DFT results

LCBOP (force field) gives diamond (carbon) ((001) biaxial strain, ε∥ = -1.5%, ε⊥ = 0) a total energy per atom referenced to zero strain of 9.810 meV atom⁻¹ and a mean in-plane stress σ∥ (positive = tensile) of -19.06 GPa.
DFT (PBEsol) predicts that ordered Ta₀.₅Nb₀.₅Si [R3̄m] (10 GPa) has a lattice parameter a of 3.544 Å, a length of lattice vector c of 17.34 Å, a density ρ of 8.719 g/cm^3, an average nearest-neighbour interatomic distance of 2.504 Å, a minimum first-shell coordination distance d_min of Si of 2.504 Å and a distance from Si to its farthest first-shell neighbor of 2.506 Å.
r²SCAN+D3(BJ) gives Ga2 In2 S1 Se3 [P3m1] ((0001) biaxial strain, ε∥ = +2%, ε⊥ = 0) a hole effective mass (harmonic mean over directions) of 0.441 mₑ, a total energy per atom referenced to zero strain of 6.883 meV atom⁻¹ and a mean in-plane stress σ∥ (positive = tensile) of 2.046 GPa.
DFT (PBE) predicts that Hf4PtMg [C2/m] has an E_f of -0.32 eV/atom.
GFN1-xTB (tight binding) predicts that wurtzite aluminium arsenide has a mean atomic volume of 21.7 Å³/atom. When AlAs (F-43m) is measured, the volume is 22.67 Å³/atom (diffraction).
r2SCAN meta-GGA predicts that Tl₂PbSnF₆ (thallium lead tin fluoride) [P4/mmm] has a hole effective mass (harmonic mean over directions) of 0.281 mₑ.
DFT (PBE) gives lanthanum lutetium oxide [P3m1] (+6.75% [0001]/[11̄00] shear strain) a static dielectric constant κ of 22.7. Measurements on unstrained LaLuO3 (perovskite, Pnma) find a static permittivity of 22 (single crystal).
r2SCAN meta-GGA gives germanium carbide [Pm] (under uniaxial strain of +1% in the [100] direction) an average DOS within approximately ±0.4 eV of the Fermi level of 0.205 states/eV per atom, a total energy per atom referenced to zero strain of 0.768 meV atom⁻¹ and a uniaxial normal stress (compression negative) of 2.150 GPa.